First-principles data

Compound; Symmetry; Case; Theory; Remark; Result; experiment
hcp Ru; P63/mmc, No. 194; +2% uniaxial strain parallel to [1-100]; PET-MAD-S 1.6 (machine-learned potential); -; lowest zone-center optical phonon frequency (negative if imaginary) 186.0 cm⁻¹; -
rock-salt ZrN; -; +2.4% uniaxial strain parallel to [001]; DFT (PBEsol); -; "basal-plane ρλ 6.534 10⁻¹⁶ Ω m²; ρ_0λ along c 6.898 10⁻¹⁶ Ω m²; E_strain 10.54 meV per atom; axial stress under uniaxial loading (tensile positive) 11.37 GPa"; -
ZrPd5; Cmmm, No. 65; -; HSE06 hybrid DFT; -; electronic density of states near the Fermi level (within about 0.2 eV) 0.239 states/eV per atom; -
ordered Sr0.5Ca0.5F2; P4/mmm, No. 123; -; DFT-LDA; doubtful: it includes the strain energy of another functional's geometry; formation energy referenced to the Fm-3m phases of CaF2 and SrF2 15.70 meV per atom; -
Rb2AgRhH6; P-3m1; -; DFT (PBEsol); without LO-TO splitting; highest phonon wavenumber at q = 0 (without LO–TO splitting) 1823 cm⁻¹; -
CaMgS2; P4/mmm, No. 123; -; r2SCAN meta-GGA; -; lowest zone-center optical phonon frequency (negative if imaginary) 114.9 cm⁻¹; -
LaIrZn; P-6m2, No. 187; +1.6% uniaxial strain parallel to [1-100]; r²SCAN+SOC; -; computed band gap E_g 0.00 eV; -
MnCo2Pd; P4mm, No. 99; under an applied pressure of 3 GPa; r2SCAN meta-GGA; -; magnetic moment 1.97 Bohr magnetons per atom; -
Ag2HgGeS3Te; Cm, No. 8; biaxial ε_∥ = +1.5%, (001) plane; SevenNet-0 (machine-learned potential); without LO-TO splitting; highest phonon wavenumber at q = 0 (without LO–TO splitting) 313 cm⁻¹; -
Zn4HgS5; R3m; -; r2SCAN meta-GGA; -; formation energy per atom -0.82 eV per atom; -
Cu2SiS3; Cmc21, No. 36; +2.25% biaxial strain in (010), no Poisson relaxation; DFT (PBEsol); doubtful; "mean high-frequency relative permittivity 9.293; orientationally averaged refractive index in the long-wavelength limit 3.048"; -
MgS2; Pa-3; -2% biaxial strain in the (001) plane; evGW@r²SCAN; -; computed band gap E_g 4.64 eV; -
Na2SnF6; P-31m, No. 162; -; PET-MAD-S 1.6 (machine-learned potential); -; "C44 40.94 GPa; polycrystalline Poisson's ratio ν (Hill average) 0.283; longitudinal sound velocity v_l (polycrystalline) 4.641 km s⁻¹; transverse acoustic velocity v_T in polycrystalline form 2.552 km s⁻¹; θ_D from the mean sound velocity 356.7 K"; -
Cu2In; Cmcm; at 4 GPa; DFT (PBEsol); -; computed band gap E_g 0.00 eV; -
chalcopyrite AgAlS2; I-42d, No. 122; uniaxial ε_[001] = +2%, ε_⊥ = 0; DD-PBE0; -; computed band gap E_g 3.34 eV; unstrained AgAlS2 (I-42d): band gap 3.13 eV (single crystal, room-temperature gap)
LaTaN2Se; P4mm, No. 99; -; SCAN+rVV10; -; m_e* 0.44 mₑ; -
BaAuGa3; I4mm, No. 107; -; r2SCAN meta-GGA; -; formation energy per atom -0.58 eV per atom; -
Cu2ZnSiS2Se2; Fmm2, No. 42; -3% biaxial strain in (001), no Poisson relaxation; DFT (PBEsol); without LO-TO splitting; highest phonon wavenumber at q = 0 (without LO–TO splitting) 491 cm⁻¹; -
Al2SnS; I-42d; -; DFT (PBEsol); -; θ_D from the mean sound velocity 306.8 K; -
Mn2CoSn; F-43m, No. 216; uniaxial ε_[111] = +2.4%, ε_⊥ = 0; HSE03; -; "electronic density of states near the Fermi level (within about 0.2 eV) 0.646 states/eV per atom; spin polarisation near the Fermi level -61.55 %; max. atomic spin moment m_s 4.084 μ_B; E_strain 3.898 meV per atom; axial stress under uniaxial loading (tensile positive) 1.842 GPa"; -
ordered PbSnTe0.5S0.5Se; Pm, No. 6; -; DFT (PBEsol); -; "transverse acoustic velocity v_T in polycrystalline form 1.717 km s⁻¹; θ_D from the mean sound velocity 187.0 K"; -
Rb3SeO4F; P-43m, No. 215; -; TASK; doubtful; hole eff. mass (directional harmonic avg.) 4.631 mₑ; -
TlRbHgTe; F-43m, No. 216; -; SCAN; -; hole eff. mass (directional harmonic avg.) 1.026 mₑ; -
zinc-blende CdSe; -; -; DD-r²SCANH; -; computed band gap E_g 1.86 eV; band gap 1.7 eV (sphalerite, 300 K, direct)
Ag2CuSbTe4; I-42m, No. 121; -; DFT-LDA; -; "electronic density of states near the Fermi level (within about 0.2 eV) 0.457 states/eV per atom; G_Hill 11.19 GPa; Hill-averaged Young's modulus 31.40 GPa; C11 65.81 GPa; C12 47.85 GPa; C13 49.19 GPa"; -
LiAgAl2Se4; I-42m, No. 121; +3.6% [110]/[001] shear strain; r2SCAN meta-GGA; -; "lowest zone-center optical phonon frequency (negative if imaginary) 56.23 cm⁻¹; mean high-frequency relative permittivity 5.285; orientationally averaged refractive index in the long-wavelength limit 2.299"; -
ordered Mg0.25Cd0.25Zn0.5S; P-42m, No. 111; biaxial ε_∥ = +1%, (001) plane; HSE06 hybrid DFT; -; "computed lowest direct band-gap energy E_dir 3.090 eV; E_strain 0.955 meV per atom; average in-plane stress (tensile positive) 0.690 GPa"; -
Sc4AsSe3; Cmmm, No. 65; biaxial ε_∥ = +1%, (001) plane; PET-OMat-S (machine-learned potential); without LO-TO splitting; highest phonon wavenumber at q = 0 (without LO–TO splitting) 249 cm⁻¹; -
Gd2Cu2GeSn; P-6m2; -; r2SCAN meta-GGA; -; "transverse acoustic velocity v_T in polycrystalline form 2.439 km s⁻¹; θ_D from the mean sound velocity 292.2 K"; -
Ba3HfZrSnO9; P3m1, No. 156; -; MACE-MPA-0+D3(BJ) (machine-learned potential); -; atomic volume 14.7 Å³/atom; -
SrAu4ZnIn; I-4m2; -; r2SCAN meta-GGA; -; atomic volume 20.2 Å³/atom; -
ordered Al2Se1.5S1.5; P1, No. 1; -; DFT-LDA; doubtful: it includes the strain energy of another functional's geometry; formation energy referenced to the Cc phases of Al2Se3 and Al2S3 7.460 meV per atom; -